Fe2AlB2 (P4/mbm) was studied in DFT-r2SCAN, where its mean atomic volume equals 8.8 Å³ per atom. As measured, Fe2AlB2 (Cmmm) has a volume of 9.28 Å³/atom (diffraction).
Within r²SCAN+rVV10, CsTmZrSe4 (P-1) is found to have a mean atomic volume of 33.2 Å³ per atom.
lithium dimolybdate (P-1) was studied in r²SCAN+rVV10, where its mean atomic volume equals 12.6 Å³ per atom.
NaTaPd6 (P4/mmm) was studied in DFT-r2SCAN, where its mean atomic volume equals 15.4 Å³ per atom.